Computed values

Task: estimate the WC result for monoclinic NiCu4 (space group C2/m) (ε_biax = +3% in the (001) plane).
Answer: atomic volume 11.2 A^3/atom

Task: estimate the r2SCAN+D3(BJ) result for 14H-silicon carbide (ε_biax = +0.8% in the (0001) plane).
Answer: computed lowest direct bandgap 3.335 eV
As measured, unstrained SiC (3C, F-43m) has a smallest direct gap of 6.0 eV (298 K).

Q: What does MACE-MPA-0 (machine-learned potential) give for monoclinic AuInS2 (space group C2/m)?
A: The lowest Γ-point phonon frequency excluding acoustic modes (imaginary reported as negative) is -100.5 cm^-1.

Task: estimate the revTPSS result for monoclinic LaYLu2O6 (space group Pm) (uniaxially strained by +2% along [100], zero transverse strain).
Answer: hole effective mass (harmonic mean over directions) 0.973 m_0, energy difference ΔE with respect to the unstrained lattice -7.741 meV atom⁻¹ and uniaxial stress (tension positive) 3.580 GPa

Task: estimate the DFT (PBEsol) result for orthorhombic CeLaZn4 (space group Imm2) (ε_biax = +0.75% in the (001) plane).
Answer: longest La–neighbour distance in the first coordination sphere 3.768 Å and strain perpendicular to the (001) plane -1.128 %

Q: What does r2SCAN meta-GGA give for orthorhombic ScAlPAs (space group Pmm2)?
A: The computed lowest direct bandgap is 1.684 eV.

Q: What does r2SCAN meta-GGA give for tetragonal LaYGa2O6 (space group P4/mmm)?
A: The atomic volume is 11.3 A^3/atom.

Q: What does PET-MAD-S 1.6 (machine-learned potential) give for rhombohedral Hg2AsI (space group R3m) (+1.6% (0001) biaxial strain, out-of-plane dimension fixed)?
A: The energy difference ΔE with respect to the unstrained lattice is 4.428 meV atom⁻¹ and the mean biaxial stress (tension positive) is 1.274 GPa.

Task: estimate the PET-OMAD-S (machine-learned potential) result for orthorhombic bismuth vanadate (space group Cmmm).
Answer: atomic volume 12.7 A^3/atom
When BiVO4 (Pbcn) is measured, the volume is 13.51 Å³/atom (diffraction).

Task: estimate the DFT-LDA result for monoclinic WGeSi (space group Cm) (+2% [010] uniaxial strain).
Answer: a 12.10 Å, lattice parameter b 4.669 Å, cell length c 4.569 Å, mass per unit volume 11.18 g cm⁻³, average distance from each atom to its closest neighbor 2.586 Å and shortest bond length from W to its first coordination sphere 2.545 Å

Task: estimate the r2SCAN+D3(BJ) result for trigonal SnPtS4 (space group P3m1) (remark: without LO-TO splitting).
Answer: highest Γ-point phonon frequency 366 cm^-1

Q: What does DFT (PBE) give for tetragonal Li2HgI4 (space group P-42m)?
A: The atomic volume is 38.5 A^3/atom.